DFT results

Formula, Symmetry, Case, Functional, Result, experimental value
wurtzite aluminium arsenide, -, -, r2SCANh, average volume per atom 22.8 Å3/atom, AlAs (F-43m): volume 22.67 Å³/atom (diffraction)
Al2Ge7Se, I-4m2, -, r2SCAN+rVV10, modulus of elasticity in shear 45 GPa; elastic modulus 111 GPa, -
Nb5Ti3Al3Li4O25, Cm, -, r²SCAN, high-frequency relative permittivity 4.63; lowest optical phonon frequency -132 cm-1; maximum zone-center phonon frequency with LO-TO splitting 1020 cm-1; highest principal index of refraction 2.17; largest principal Born effective charge of Nb 10.93 e, -
Ti2Ge3Si, Pmma, -, r²SCAN, "plasma frequency anisotropy ωp,mid/ωp,max along the principal axes 0.95; solar absorptance of a flat surface 46 %; light transmittance τv of a layer of thickness 10 nm under daylight illumination 17 %; −ε1/ε2 at 555 nm 0.00; power reflection coefficient at 555 nm 52 %; variation of reflectance R with polarisation at 555 nm 12 points", -
W3B4, P-4m2, -, r²SCAN, modulus of elasticity in shear 182 GPa; elastic modulus 465 GPa, -
TiMgN2, R-3m, -, r²SCAN, modulus of elasticity in shear 170 GPa; elastic modulus 405 GPa, -
MoIn2S2, P6_3/mmc, -, "r2SCAN, from the Fermi surface", average plasma frequency ωp 6.60 eV, -
Be5Te4Se, R3m, temperature: 300, "Boltzmann equation in PET-MAD, on a structure that the potential relaxed and DFT didn't", "mean phonon thermal conductivity κph at room temperature from the Peierls-Boltzmann equation with a learned interatomic potential 42.26 W m-1 K-1; lattice thermal conductivity along the most conductive direction at room temperature from the Boltzmann transport equation with a machine-learned potential 46.65 W m-1 K-1; lattice thermal conductivity along the least conductive direction at room temperature (BTE, machine-learned potential) 33.48 W m-1 K-1; κL,max/κL,min at room temperature (MLIP, BTE) 1.39; isotopically pure mean κL at room temperature (MLIP, BTE) 57.67 W m-1 K-1; mode-averaged relative phonon linewidth ⟨Γ/ω⟩ (MLFF + BTE, 300 K) 0.45 %", -
BePt4S5, I-4m2, -, r²SCAN, E_form -0.67 eV atom⁻¹, -
LiBe2AlS4, Pc, -, HSEsol, theoretical VBM–CBM gap 4.72 eV, -
zirconium silicon selenide, P4/nmm, -, "Meep, on r2SCAN+rVV10", wire-grid polarization extinction ratio (PER) at 365 nm 37.3 dB; transmittance of the wire-grid polarizer at 365 nm 63 %, -
iron monoaluminide, P4/mmm, -, r²SCAN, bulk modulus 141 GPa, "FeAl (B2, Pm-3m): bulk modulus 152 GPa"
AlSiP, Pmn2_1, -, r2SCAN+rVV10, net spin moment 0.00 Bohr magnetons per atom, -
Sr2Ba2AsPH2, P2_1/m, -, r²SCAN, high-frequency dielectric constant ε∞ (r2SCAN) 6.94, -
YZnSi, P63/mmc, -, r²SCAN, E_form -0.72 eV atom⁻¹, -
BeNa3F5, I4/mcm, -, HSE06, theoretical VBM–CBM gap 8.43 eV, -
trigonal Bi2Ge2Te5, -, -, HSE06, theoretical Eg (direct) 1.03 eV, -
Tl2NaCl3, Cmmm, -, r²SCAN, ρ_calc 5.18 g/cm3; decomposition energy ΔEd (compound minus competing phases) 26 meV/atom, -
Bi3Sn2Cu, Imm2, -, r2SCAN+rVV10, E_form 0.17 eV atom⁻¹, -
Cs2La2SeO6TeI4, Pm, -, HSE06, average volume per atom 33.3 Å3/atom, -
In2SeS2, I4_1md, -, Boltzmann equation in r2SCAN+rVV10, "off-diagonal fraction κOD/κL at room temperature (BTE, r2SCAN) 7.98 %; anisotropy factor κ_lat(max)/κ_lat(min) at room temperature from the BTE with the r2SCAN meta-GGA 1.14; minimum principal component of κph(300 K) from the BTE at the r²SCAN level 1.28 W m-1 K-1; average phonon broadening relative to mode frequency at room temperature from the BTE with the r2SCAN functional 2.74 %; average lattice thermal conductivity at room temperature from the Boltzmann transport equation with r2SCAN 1.39 W m-1 K-1", -
(110)-oriented Al2RuTc4Mo3 surface, P4/mmm, -, PBEsol, WF 4.82 eV, -
SbBrF2, Pca2_1, -, r2SCAN+D4, average volume per atom 22.5 Å3/atom, -
PtRb6Ge2S8, P-1, -, rev-vdW-DF2, average volume per atom 29.9 Å3/atom, -
As2TeS2, Pnn2, -, r²SCAN, net spin moment 0.00 Bohr magnetons per atom, -
WSrON2, Amm2, -, rev-vdW-DF2, net spin moment 0.00 Bohr magnetons per atom, -
Ag2Mg2CdTe4, P-3m1, (11-20) surface, r2SCAN+rVV10, surface energy per unit area 0.50 J m⁻², -
InY3Te2, Immm, -, r2SCAN+rVV10, ρ_calc 6.00 g/cm3; decomposition energy ΔEd (compound minus competing phases) 19 meV/atom; cohesion energy 4.71 eV atom⁻¹; DOS(EF) 0.22 per eV per atom, -
VMg3S4, R-3m, -, r2SCAN+rVV10, "phonon mean free path at which the normalized cumulative κL reaches 0.5 (BTE with r2SCAN, T = 300 K) 16.9 nm; four-phonon scattering rate of heat-carrying phonons normalized to their total rate at room temperature (Boltzmann equation, r2SCAN functional) 15.7 %", -
CsGeH3, P21/m, -, r2SCAN+rVV10, ρ_calc 3.32 g/cm3; decomposition energy ΔEd (compound minus competing phases) -83 meV/atom; cohesion energy 2.59 eV atom⁻¹, -
KSrIrWO6, F-43m, -, PBEsol, ρ_calc 8.23 g/cm3; decomposition energy ΔEd (compound minus competing phases) 74 meV/atom, -
stannous selenide, R-3m, -, HSE06+D3, theoretical VBM–CBM gap 0.00 eV, SnSe (orthorhombic distorted rocksalt): band gap 0.9 eV